At the r2SCAN+rVV10 level, palmierite-type barium orthovanadate shows an elastic shear modulus of 38 GPa and a Young's modulus E of 99 GPa.
At the r2SCAN+rVV10 level, CuNb2S4 (P3m1) shows a ρ_calc of 5.05 g/cc, a formation energy with respect to competing phases of 33 meV per atom, a crystal binding energy relative to isolated atoms of 5.39 eV per atom and a density of states at the Fermi level of 0.36 per eV per atom.
At the r²SCAN level, the (101) surface of GaBaSi5O2N7 (P1) shows a surface formation energy of 2.01 J m⁻².
According to r²SCAN, MAB phase Mn2AlB2 (Cmmm) has an incompressibility of 138 GPa.
At the PET-MAD corrected by r2SCAN, by classical dynamics at 300 K level, ZrTa2B6 (P6/mmm) (temperature: 1600) shows a linear thermal expansion coefficient at 300 K from molecular dynamics with a DFT-corrected potential of 8.4 ppm/°C.
At the HSE06 level, Ba2OTe (P4/nmm) shows a calculated smallest direct gap of 2.65 eV and a calculated E_g (with SOC) of 2.40 eV. As measured, it has a band gap of 2.93 eV (single crystal, optical absorption edge).
At the r²SCAN level, Be2PN3 (Cmc21) shows a ρ_calc of 3.23 g/cc, a formation energy with respect to competing phases of -164 meV per atom and a crystal binding energy relative to isolated atoms of 5.39 eV per atom.
At the r²SCAN level, cooperite (platinous sulfide) shows a ρ_calc of 10.10 g/cc, a formation energy with respect to competing phases of -124 meV per atom and a crystal binding energy relative to isolated atoms of 4.86 eV per atom. When it is measured, the density is 10.254 g/cm³ (cooperite, X-ray) and the cohesive energy is 4.83 eV per atom.